DFT results

HfV3Ga2N2 [P3m1]
functional: PBEsol
volume: 12.3 A^3/atom

B4 MgSe, +2.4% (10-10) biaxial strain, out-of-plane dimension fixed
functional: WC
total energy per atom referenced to zero strain: 9.322 meV/atom
⟨σ_∥⟩ (tension positive): 2.285 GPa

CaZnTe2 [P-31m]
functional: TM
formation enthalpy: -0.80 eV per atom

Sc2TiPd3 [P2/m]
functional: r2SCAN
density of states within about 0.4 eV of the Fermi energy: 0.834 states/eV per atom

B20 CrGe [P213]
functional: PBEsol
volume: 13.0 A^3/atom

La2Co2Al [Immm]
functional: HISS
volume: 20.6 A^3/atom

KIn2TaSe4 [I-42m]
functional: PBEsol
bulk modulus K: 21 GPa

CsCl2 [I4/mmm]
functional: HSE06
theoretical lowest direct bandgap: 3.375 eV

Ba2CdAl2O6 [C2/m]
functional: HSE06
minimum optical phonon frequency ω_min at the Γ point (imaginary modes negative): -47.96 cm-1

Cs2HgGeSe4 [I-42m]
functional: r2SCAN
volume: 33.2 A^3/atom

Ag2CuSbS4 [I-4]
functional: PET-OMAD-S (machine-learned potential)
volume: 21.7 A^3/atom

Fr2Na3Br5 [C2/m]
functional: r2SCAN
volume: 36.3 A^3/atom

ordered Rb0.5Na0.5SbS2 [C2]
functional: r2SCAN
electron effective mass m*: 0.50 m_0

Cu2InGaTe4 [I-4]
functional: PBEsol
remark: without LO-TO splitting
top zone-centre optical mode: 195 cm-1

KRb2YI6 [R-3]
functional: HSE06
volumetric mass density: 3.507 g/cm³
average distance from each atom to its closest neighbor: 3.217 Å
a-axis length: 9.050 Å
c lattice constant: 21.23 Å
average nearest-neighbor distance around Rb (CN = 6): 3.778 Å
average nearest-neighbor distance around K (CN = 6): 3.529 Å

TiSi2C3 [P63mc]
functional: PBEsol+DMFT
largest persistent d-electron local moment in the paramagnet: 0.055 μ_B
largest instantaneous d-shell moment m_inst: 1.464 μ_B

Zr3IrCuNiAl3 [P-6]
functional: r2SCAN
phonon-limited in-plane resistivity ρ_ab at 300 K: 455.2 uOhm cm
ρ_c (phonon-limited, 300 K): 16.97 uOhm cm
electron-phonon coupling strength λ: 0.325
mean free path of electrons at 300 K: 7.290 nm

Sc3FeO [Pm-3m], -1.5% (111) biaxial strain, out-of-plane dimension fixed
functional: AM05
magnetization M: 0.24 Bohr magnetons per atom

LuTiSn [P4/nmm]
functional: MACE-MPA-0 (machine-learned potential)
bulk modulus K: 75 GPa

Co4Ni [Immm], +2.4% biaxial strain parallel to (100)
functional: HSE06
theoretical bandgap energy: 0.00 eV

NbMn4Cd [F-43m], on the lattice of NbMn4In
functional: PBEsol
magnetization M: 0.42 Bohr magnetons per atom

Ca3MoO6 [R-3]
functional: PET-OMat-S (machine-learned potential)
minimum optical phonon frequency ω_min at the Γ point (imaginary modes negative): 113.9 cm-1

Sb2O3 [Fdd2]
functional: PBEsol
volume: 23.6 A^3/atom
expt.: Sb2O3 (Fd-3m): volume = 17.10 Å³/atom (diffraction)

GaNbO4 [F-43m], +0.75% uniaxial deformation along [110]
functional: r2SCAN
volume: 25.0 A^3/atom
expt.: unstrained GaNbO4 (C2): volume = 12.59 Å³/atom (diffraction)

Li2ZnF4 [I4/mmm]
functional: B3PW91
theoretical bandgap energy: 6.92 eV

ordered Mg0.5Zn0.5GeO3 [R3]
functional: LDA
volume: 9.6 A^3/atom

Zr6CN5 [R32], on the lattice of Nb6CN5
functional: PBEsol
bulk resistivity at room temperature: 36.9 uOhm cm

PdLiIn2 [Fm-3m]
functional: HSE06
formation enthalpy: -0.58 eV per atom

ordered In0.75Al0.25Sb0.5As0.5 [C2], 0.5 GPa
functional: PBEsol
remark: doubtful: the gap is so narrow that the bands may be crossed or inverted
theoretical lowest direct bandgap: 0.101 eV

CsBeBr2Cl [Cmc21]
functional: MS2
remark: doubtful
m_h* (harmonic average over directions): 1.889 m_0

YScCuNi [F-43m], at the lattice parameters of YScIrNi
functional: r2SCAN
theoretical bandgap energy: 0.00 eV

In2BP3 [I-4m2]
functional: PBEsol
bulk modulus K: 86 GPa